[rVV10] KF in Fm-3m: average volume per atom = 18.7 Å3/atom [experiment: volume = 19.11 Å³/atom (diffraction)]
[r2SCAN+rVV10] vacancy-ordered double perovskite Rb₂SnBr₆: average volume per atom = 33.0 Å3/atom
[r²SCAN] KCu₃S₂ in #12: average volume per atom = 17.8 Å3/atom [experiment: volume = 18.23 Å³/atom (diffraction)]
[r²SCAN] rock-salt LiCl in Fm-3m: average volume per atom = 16.8 Å3/atom [experiment: volume = 17.00 Å³/atom (diffraction)]
[r2SCAN+D4] witherite (BaCO3) in Pnma: average volume per atom = 15.1 Å3/atom [experiment: volume = 15.19 Å³/atom (diffraction)]
[optB86b-vdW] CsBi₄Te₆ in #12: average volume per atom = 37.0 Å3/atom [experiment: volume = 36.49 Å³/atom (293 K, diffraction)]
[r²SCAN] cubic CsSnCl3 in Pm-3m: average volume per atom = 34.5 Å3/atom [experiment: volume = 33.35 Å³/atom (diffraction)]
[r²SCAN] SrBi₂O₆ in #162: average volume per atom = 16.1 Å3/atom [experiment: volume = 15.77 Å³/atom (diffraction)]